Simulation summary

Mn2SrBa2O6 (I4/mmm) | PBE+U | enthalpy of formation: -2.6 eV/atom
PbSiC2 (P3m1), on the lattice of SnSiC2 | GW (G0W0 from PBEsol) | computed energy band gap: 1.6 eV
Ni3Pt2Co3 (P4mm) | rSCAN | computed energy band gap: 0.0 eV
Cd2CoTeO6 (Fm-3m) | PET-OMat-S (machine-learned potential) | min. optical phonon freq. at Γ (imag. as negative): -303.9 cm-1
NiCoPBr (P3m1) | DFT-r2SCAN | magnetic moment: 0.5 μB per atom
Zr2Hf3N5 (R-3m), (0001) in-plane biaxial strain of +2% | DFT-r2SCAN | average DOS within approximately ±0.2 eV of the Fermi level: 0.315 states/eV per atom
BiSbSe3, two-dimensional structure, biaxially strained in plane by +1% | PET-MAD-S 1.6 (machine-learned potential) | strain energy per atom: 1.336 meV per atom | mean in-plane stress (σ_xx + σ_yy)/2 (negative in compression): 0.719 N/m
CsCl-type iron monoaluminide | DFT (LDA) | atomic volume: 11 A^3/atom [observed: volume 12.32 Å³/atom (diffraction)]